formula & symmetry & system & experimental value & functional & remark & result \\
\hline
orthorhombic LaYAl2O6 (lanthanum yttrium aluminum oxide) & Imm2, No. 44 & at 3 GPa & - & LAK & doubtful & hole eff. mass (directional harmonic avg.) 1.678 mₑ \\
CdSnO3 & R-3c & -2% biaxial strain in the (0001) plane & unstrained CdSnO3 (Pnma): band gap = 3.0 eV (powder) & HSE06 & - & theoretical band gap 2.66 eV \\
Al4MnCu & P4/mmm & - & - & PET-OMat-S (machine-learned potential) & - & bulk modulus 124 GPa \\
monoclinic Rb2AsGeH & P21/m, No. 11 & - & - & rev-vdW-DF2 & - & formation energy -0.32 eV/atom \\
tetragonal W5Mo4 intermetallic & I4/mmm, No. 139 & - & - & MS1 & - & density of states N(E) averaged over approximately E_F ± 0.2 eV 0.481 states/eV per atom \\
monoclinic Cu2SiSe3 & Cm, No. 8 & Imm2 order & - & HSE06 & - & theoretical band gap 0.59 eV \\
monoclinic TaNi3 intermetallic & P21/m, No. 11 & - & TaNi3 (Pmmn): volume = 12.22 Å³/atom (diffraction) & PBEsol & - & cell volume per atom 11.9 Å^3/atom \\
LaScO3 & R-3c & - & LaScO3 (perovskite, Pnma): density = 5.786 g/cm³ (from unit-cell volume) & PBEsol & - & calculated density 5.889 g/cm3; mean nearest-neighbour (NN) spacing 2.134 angstrom; cell parameter a 5.740 angstrom; unit cell dimension c 13.75 angstrom; avg. NN distance at the Sc site (6 neighbors) 2.083 angstrom \\